MoW3S4Te4 (space group P3m1, no. 156) was studied in PBE, where its calculated E_LUMO − E_HOMO equals 0.000 eV. V5B2Si (space group I4/mcm) was studied in r²SCAN, where its lattice parameter a equals 5.758 angstrom and its cell length c equals 10.71 angstrom. Experimentally, it has a = 5.81, c = 10.79 Å (T2, X-ray powder diffraction). An arsenic atom occupying a silicon lattice site in Zr2Si (dizirconium silicide) (space group I4/mcm, no. 140) (1 in 8) was studied in PBEsol, where its substitution energy E_sub equals -0.62 eV. Within PBE, the (001) face of IrNa4O4 (space group I4/m, no. 87) (4.8 Å film) is found to have an ionisation energy of 3.55 eV. A neutral Ir-on-Ti antisite in TiRuIrAl (space group Cmm2) (under +3.6% of biaxial strain in the (110) plane, 32-atom cell, from the pure elements) was studied in r²SCAN (remark: doubtful: it includes the strain energy of another functional's geometry), where its E_form equals 2.51 eV. Within r²SCAN, GaBSb2 (space group P3m1, no. 156) is found to have a density of states within about 0.4 eV of the Fermi energy of 0.080 states/eV per atom. Within MACE-MPA-0 (machine-learned potential), Sn2ZnMgO6 (space group R3, no. 146) is found to have a cell volume per atom of 11.8 Å3/atom. Within PBE, the (100) surface of SnSiGe2 (space group Pmn21) (4.1 Å film, hydrogen-capped) is found to have an ionisation energy of 4.94 eV. Within LDA, Hg2SSe (space group P3m1, no. 156) (remark: doubtful: it includes the strain energy of another functional's geometry) is found to have a ΔHf of -0.16 eV per atom. Within PBE, the (11-20) surface of Zn5SeTe4 (space group R3m) (8.5 Å film) is found to have a calculated Eg of 2.03 eV. A bromine atom occupying a selenium lattice site in TiHfSe2Te2 (space group P2/m, no. 10) (1 in 8) was studied in PBE+D3(BJ), where its lattice parameter a equals 6.395 angstrom, its b lattice parameter equals 3.670 angstrom, its cell length c equals 6.435 angstrom, its mean dopant–neighbour distance over the 3 closest atoms equals 2.762 angstrom and its change in average atomic volume equals 1.452 %. An ultrathin sheet of Sn2Pb2I3Br5 was studied in PBEsol (remark: doubtful: the cells may differ in a second way, such as a distortion that only some of them made, so their differences needn't come from the stated change), where its calculated Eg equals 2.06 eV. Au2RbK (space group Fm-3m, no. 225) was studied in PBEsol, where its calculated E_LUMO − E_HOMO equals 0.000 eV. Within MACE-MPA-0 (machine-learned potential), TiO2 (titanium(IV) oxide) (space group P6_3/mmc, no. 194) is found to have a cell volume per atom of 24.9 Å3/atom. Experimentally, TiO2 (P42/mnm) has a volume of 10.41 Å³/atom (diffraction). InAlSc2O6 (space group Cm, no. 8) was studied in PBEsol, where its calculated Eg equals 3.42 eV. The neutral selenium vacancy (site 2 of 4) in In2SeS (space group P1, no. 1) (32-atom cell, from the pure elements) was studied in revPBE+D3(BJ) (remark: doubtful: it includes the strain energy of another functional's geometry), where its E_form equals 2.23 eV.